DFT results

1. Rb3LuCl6 [R-3]: r2SCAN+D3(BJ)-ATM (remark: without LO-TO splitting) ω_max(Γ) 277 cm⁻¹
2. calcite-type zinc(II) carbonate, at 1.5 GPa: PBEsol volume per atom 9.2 Å³/atom; vs observed: ZnCO3 (R-3c) at ambient pressure: volume = 9.39 Å³/atom (diffraction)
3. Mg2YLu2In [P3m1]: LDA calculated band gap 0.00 eV
4. Bi4SOSe2Cl4 [Cm]: LAK (remark: doubtful: it includes the strain energy of another functional's geometry) ΔH_mix relative to Bi2SSeCl2 (P3m1) and Bi2OSeCl2 (P3m1) -8.987 meV/atom
5. Sr2BN2Cl [R-3m]: PBEsol C33 75.68 GPa, C44 11.91 GPa, polycrystalline Poisson's ratio ν (Hill average) 0.346, polycrystalline longitudinal elastic wave velocity vl 4.664 km s⁻¹, aggregate shear-wave velocity VS 2.261 km s⁻¹, Debye temperature from elastic wave velocities 278.0 K
6. TlGa4AlP6 [P3m1]: HSE06 C13 40.03 GPa, C33 171.7 GPa, C44 43.88 GPa, polycrystalline Poisson's ratio ν (Hill average) 0.247, polycrystalline longitudinal elastic wave velocity vl 5.750 km s⁻¹, aggregate shear-wave velocity VS 3.331 km s⁻¹
7. Pt2Mo-type VNi2, biaxially strained by -1.6% in the (010) plane: MACE-MPA-0 (machine-learned potential) volume per atom 11.4 Å³/atom; vs observed: unstrained VNi2 (Immm): volume = 11.57 Å³/atom (diffraction)
8. RhSn2 [I4/mcm]: PBEsol+DMFT largest persistent d-electron local moment in the paramagnet 0.052 μB, largest instantaneous d-shell magnetic moment 1.154 μB, quasi-particle mass in units of the bare band mass 1.062
9. 6H-SiC [P63mc], +2% biaxial strain in the (11-20) plane: PBEsol volume per atom 10.7 Å³/atom; vs observed: unstrained SiC (6-layer polytype, P63mc): volume = 10.36 Å³/atom (diffraction)
10. TiNiSi4 [R-3m]: LDA volume per atom 14.1 Å³/atom
11. MgCd2ZnSe4 [Pm], at 2 GPa: DD-RSH-CAM calculated band gap 2.73 eV
12. WCo2Ga [P4/mmm]: HSE06 volume per atom 12.0 Å³/atom
13. NiAl5 [P-3m1]: r2SCAN volume per atom 14.7 Å³/atom
14. Al3N2P [Imm2], biaxially strained by +1.6% in the (001) plane: r2SCAN E_strained − E_unstrained 4.289 meV/atom, mean in-plane stress (negative in compression) 3.262 GPa
15. Ru2AgCu3 [Amm2], at 6 GPa: r2SCAN near-Fermi-level density of states (DOS, window half-width ≈ 0.2 eV) 1.089 states/eV per atom
16. MgSO4 [Pmn21]: HSE06+BSE binding energy E_bind of the lowest momentum-direct exciton 1.447 eV, index of refraction at 589 nm (excitons included) 1.649; vs observed: MgSO4 (phase not stated): refractive index = 1.56 (293 K)